Calculated properties

Ga2Al5As5Sb2 [No. 160] / PET-OMAD-S (machine-learned potential) / E_form -0.32 eV/atom
Zr6FeTe2 [P-62m], -3% uniaxial strain along [1-100] / DFT-PBEsol / density of states within about 0.2 eV of the Fermi energy 0.919 states/eV per atom / energy difference ΔE with respect to the unstrained lattice 9.761 meV per atom
SrAg2Si2 [No. 139], at 2 GPa / DFT-PBE / mean atomic volume 20.0 Å^3/atom [expt.: SrAg2Si2 (I4/mmm) at ambient pressure: volume 20.11 Å³/atom (diffraction)]
CoFe [No. 166], at 7.5 GPa / PET-OMat-S (machine-learned potential) / mean atomic volume 10.0 Å^3/atom [expt.: CoFe (Pm-3m) at ambient pressure: volume 11.66 Å³/atom (diffraction)]
AlInN2 [No. 115], on the lattice of AlGaN2 / DFT-PBE / calculated electronic band gap 1.76 eV [expt.: Al0.5In0.5N (alloy, wurtzite, P63mc): optical gap 2.56 eV (film, sputtered on sapphire, degenerate n-type 10^20-10^21 cm-3, Burstein-Moss shifted)]
HfZr2Se6 [I4/mmm] / MACE-MPA-0 (machine-learned potential) / mean atomic volume 23.7 Å^3/atom
Ca2TiMnBi4 [P-4m2] / PET-OMat-S (machine-learned potential) (remark: without LO-TO splitting) / highest Γ-point phonon frequency 201 1/cm
cubic CdIn2S4 / SCAN / mean atomic volume 23.1 Å^3/atom [expt.: volume 22.48 Å³/atom (diffraction)]
Ta4Nb2C3N3 [No. 189] / DFT-r2SCAN (remark: doubtful: it includes the strain energy of another functional's geometry) / E_form -0.85 eV/atom
In2GaNSb2 [No. 156] / DFT-PBEsol / mean atomic volume 25.7 Å^3/atom
V2N [No. 166] / DFT-r2SCAN / density 6.096 g/cm3 / mean nearest-neighbour distance 1.992 Å / lattice parameter a 2.838 Å / lattice constant c 13.58 Å / average nearest-neighbor distance at the 3-coordinate V site 1.992 Å [expt.: V2N (P-31m): density 5.99 g/cm³ (specific gravity)]
Bi2Sb2Se3Te3 [Cm] / SevenNet-0+D3(BJ) (machine-learned potential) / mean atomic volume 29.9 Å^3/atom